Calculated properties

formula & symmetry & case & theory & remark & volume per atom [Å³/atom] & expt. \\
\hline
tetragonal CaSrMn2O6 & P4/mmm, #123 & - & LDA & not the ground state & 10.3 & - \\
monoclinic In2Al3SbAs4 & Cm, #8 & - & r2SCAN & - & 26.1 & - \\
monoclinic HfO2 & P21/c, #14 & - & PBE & - & 11.7 & volume = 11.53 Å³/atom (diffraction) \\
VMoN2 & P-3m1 & - & PBE & - & 9.4 & - \\
tetragonal K2ZrMoO6 & P4/mmm, #123 & at 4 GPa & PBEsol & - & 12.9 & - \\
tetragonal LiGdOS & P4/nmm, #129 & - & PBE & - & 16.2 & - \\
cubic GdRuSi3 & Pm-3m, #221 & - & PBE+U & - & 16.5 & - \\
wurtzite InN & P63mc & -4.5% biaxial strain in the (10-10) plane & PBE+D3(BJ) & - & 15.0 & unstrained InN (P63mc): volume = 15.39 Å³/atom (diffraction) \\
HfGeO4 & I-4m2 & - & PBEsol & - & 12.3 & HfGeO4 (I41/a): volume = 10.34 Å³/atom (diffraction) \\
cubic ScGa & Pm-3m, #221 & - & CHGNet 0.3.0 (machine-learned potential) & - & 18.8 & ScGa (Cmcm): volume = 19.98 Å³/atom (diffraction) \\
trigonal Mo2Ta2S7Se & P3m1, #156 & - & PBE+D3(BJ) & - & 18.4 & - \\
rhombohedral ScAlO3 & R3c, #161 & - & PBE & - & 10.0 & ScAlO3 (Pnma): volume = 9.30 Å³/atom (293 K, diffraction) \\